Simulation summary

## rhombohedral platinum sesquisulfide (Pt2S3) in R-3m, #166, under 4.5 GPa pressure
r2SCAN+D3(BJ) results
lattice parameter a: 3.550 Å
unit cell dimension c: 45.67 Å
density ρ: 9.720 g/cc
⟨dNN⟩: 2.343 Å
minimum first-shell coordination distance d_min of S: 2.295 Å
first-shell S bond distance (max.): 2.382 Å

## TiSn2NbS8 in P3m1
r2SCAN+D3(BJ) results
lattice parameter a: 3.532 Å
unit cell dimension c: 23.48 Å
density ρ: 4.154 g/cc
⟨dNN⟩: 2.505 Å

## orthorhombic germanium diarsenide (GeAs2) in Pbam, #55
rev-vdW-DF2 results
lattice parameter a: 10.23 Å
b-axis lattice constant: 14.77 Å
unit cell dimension c: 3.791 Å
density ρ: 5.157 g/cc
⟨dNN⟩: 2.485 Å
experimental value: a = 10.16, b = 14.76, c = 3.728 Å (on the paper's own axes)

## rhombohedral barium bismuthate, -3% uniaxial deformation along [0001]
HSE06 results
lattice parameter a: 6.226 Å
unit cell dimension c: 14.48 Å
density ρ: 8.080 g/cc
⟨dNN⟩: 2.246 Å
minimum first-shell coordination distance d_min of Bi: 2.105 Å
first-shell Bi bond distance (max.): 2.300 Å
experimental value: unstrained BaBiO3 (R-3): a = 6.179, c = 15.039 Å (diffraction); unstrained BaBiO3 (orthorhombic): density = 7.88 g/cm³

## monoclinic ordered Cd0.8Zn0.2Se0.6S0.2Te0.2 in C2, #5, ordered, space group Imm2, 20% unlike pairs
HSE06 results
lattice parameter a: 6.076 Å
b-axis lattice constant: 30.53 Å
unit cell dimension c: 4.296 Å
density ρ: 5.373 g/cc
⟨dNN⟩: 2.602 Å

## orthorhombic Fe5Co5PtNi in Imm2, #44
GGA-PBEsol results
lattice parameter a: 3.909 Å
b-axis lattice constant: 3.913 Å
unit cell dimension c: 17.75 Å
density ρ: 10.12 g/cc
⟨dNN⟩: 2.414 Å
minimum first-shell coordination distance d_min of Pt: 2.549 Å

## trigonal MoW2Se3Te3 in P3m1, #156, under 2 GPa pressure
r2SCAN+rVV10 results
lattice parameter a: 3.401 Å
unit cell dimension c: 20.02 Å
density ρ: 8.966 g/cc
⟨dNN⟩: 2.622 Å
minimum first-shell coordination distance d_min of Te: 2.714 Å
first-shell Te bond distance (max.): 2.741 Å

## alpha-quartz germania in P3121, #152, -2% uniaxial deformation along [0001]
HSE06 results
lattice parameter a: 5.096 Å
unit cell dimension c: 5.581 Å
density ρ: 4.153 g/cc
⟨dNN⟩: 1.734 Å
minimum first-shell coordination distance d_min of O: 1.734 Å
first-shell O bond distance (max.): 1.740 Å
experimental value: unstrained GeO2 (hexagonal, P3121): density = 4.25 g/cm³ (298 K); unstrained GeO2 (α-quartz type, P3121): a = 4.987, c = 5.652 Å (299 K)